Fe$_{3}$Si in Pm$\bar{3}$m, with the lattice vectors of Fe$_{3}$Ge; DFT-PBE; mean density of states in a window of roughly ±0.2 eV centred on E$_{F}$ 0.756 states/eV per atom; Fermi velocity averaged over the Fermi surface 2.507 10⁵ m/s; spin polarisation of the electronic states near the Fermi level -58.44 %; largest single-site spin moment (m$_{max}$) 2.177 μ_B [measured: unstrained Fe3Si (DO3, Fm-3m): ordered moment 2.3 μB (for Fe, B site, neutron diffraction)]
MoN in P6$_{3}$mc, wurtzite-type initial configuration; DFT-r2SCAN; mean density of states in a window of roughly ±0.2 eV centred on E$_{F}$ 0.601 states/eV per atom; Fermi velocity averaged over the Fermi surface 3.538 10⁵ m/s
ordered Ga<sub>0.5</sub>Al<sub>0.5</sub>Bi in P3m1; DFT-r2SCAN; mean density of states in a window of roughly ±0.2 eV centred on E$_{F}$ 0.024 states/eV per atom
CoSe$_{4}$V$_{2}$ in C2/m, [100] axis strained by +2%, remaining dimensions unchanged; rev-vdW-DF2; mean density of states in a window of roughly ±0.2 eV centred on E$_{F}$ 0.796 states/eV per atom
Ga$_{3}$P$_{2}$Sb in P3m1, -3% biaxial strain parallel to (0001), zero out-of-plane strain; DFT-PBEsol; mean density of states in a window of roughly ±0.2 eV centred on E$_{F}$ 0.096 states/eV per atom; E$_{strain}$ 24.21 meV atom⁻¹; mean biaxial stress (tension positive) -5.763 GPa
C15 HfV2 in Fd-3m; DFT (LDA); mean density of states in a window of roughly ±0.2 eV centred on E$_{F}$ 2.064 states/eV per atom
Ni$_{4}$Pt in R$\bar{3}$m, (0001) in-plane biaxial strain of -2%; DFT-PBE; mean density of states in a window of roughly ±0.2 eV centred on E$_{F}$ 1.635 states/eV per atom; spin polarisation of the electronic states near the Fermi level -77.63 %; largest single-site spin moment (m$_{max}$) 0.709 μ_B; mean biaxial stress (tension positive) -9.304 GPa
orthorhombic NiGe in Pnma, -1% biaxial strain in the (010) plane; rev-vdW-DF2; mean density of states in a window of roughly ±0.2 eV centred on E$_{F}$ 0.311 states/eV per atom
hexagonal close-packed Mo; DFT-PBEsol; mean density of states in a window of roughly ±0.2 eV centred on E$_{F}$ 1.309 states/eV per atom; Fermi velocity averaged over the Fermi surface 5.202 10⁵ m/s
Ag$_{3}$Cu$_{2}$NiSn$_{2}$ in R3m, under 8 GPa pressure; DFT-PBEsol; mean density of states in a window of roughly ±0.2 eV centred on E$_{F}$ 0.343 states/eV per atom
fcc Cu; DFT-PBEsol; mean density of states in a window of roughly ±0.2 eV centred on E$_{F}$ 0.298 states/eV per atom; Fermi velocity averaged over the Fermi surface 10.87 10⁵ m/s; G$_{VRH}$ 61.81 GPa; VRH Young's modulus 165.3 GPa; elastic stiffness c11 211.8 GPa; elastic stiffness c12 148.6 GPa [measured: shear modulus 44 GPa (fcc), Young's modulus 123 GPa (approximate value), C11 169 GPa (cubic, 298 K), C12 121.4 GPa (single crystal, 300 K)]
GeSn in P6$_{3}$mc; DFT-PBEsol (remark: doubtful); mean density of states in a window of roughly ±0.2 eV centred on E$_{F}$ 0.028 states/eV per atom
Al$_{5}$CuRu$_{4}$ in P$\bar{6}$m2; DFT-PBEsol; mean density of states in a window of roughly ±0.2 eV centred on E$_{F}$ 0.491 states/eV per atom
CN$_{2}$NbW$_{2}$ in C2; DFT-PBEsol; mean density of states in a window of roughly ±0.2 eV centred on E$_{F}$ 0.299 states/eV per atom
NbS$_{4}$Sn, freestanding sheet; DFT-PBEsol; mean density of states in a window of roughly ±0.2 eV centred on E$_{F}$ 0.417 states/eV per atom
NbSi$_{6}$Ta$_{2}$ in C222, (001) in-plane biaxial strain of +1%; DFT-PBEsol (remark: doubtful: the average over energy may be far from the value at the Fermi level itself, and can even change the other way); mean density of states in a window of roughly ±0.2 eV centred on E$_{F}$ 0.362 states/eV per atom